Calculated properties

r2SCAN+U run on RbFe2F7 (P-62m) finished: energy of formation = -2.39 eV/atom
GGA-PBE run on BaCo2(AsO4)2 (P-1) finished: energy of formation = -1.43 eV/atom
HSE run on rock-salt CsF (Fm-3m) finished: calculated band gap = 7.15 eV; vs expt.: band gap 10.0 eV
r2SCAN+U run on Sr2MnFeO6 (Fm-3m) finished: volume = 11.4 Å³/atom
r²SCAN run on RePdPt7Pb (I4/mmm) finished: shear modulus = 68 GPa, Young's modulus = 187 GPa
r²SCAN run on Ba2Mn2CoAs2O2 (I4/mmm) finished: net moment = 0.00 μB/atom
GGA-PBE run on CaZnOS (P63mc) finished: calculated band gap = 2.69 eV; vs expt.: band gap 4.27 eV (powder, diffuse reflectance)
GGA-PBE run on KNiFeF6 (P42/mmc) finished: density = 3.51 g/cm³, energy above competing phases = 28 meV/atom, cohesive energy = 4.13 eV/atom
r²SCAN run on NaCu3Co4O12 (Im-3) finished: density = 6.14 g/cm³, energy above competing phases = 35 meV/atom, cohesive energy = 4.33 eV/atom, states at Fermi level = 0.49 per eV per atom
HSE run on Li4HfO4 (Cmcm) finished: volume = 10.6 Å³/atom
r²SCAN run on cubic perovskite SrMnO3 finished: net moment = 0.00 μB/atom
r2SCANh run on ordered Mg0.8Cd0.2S (I-4m2) finished: volume = 23.1 Å³/atom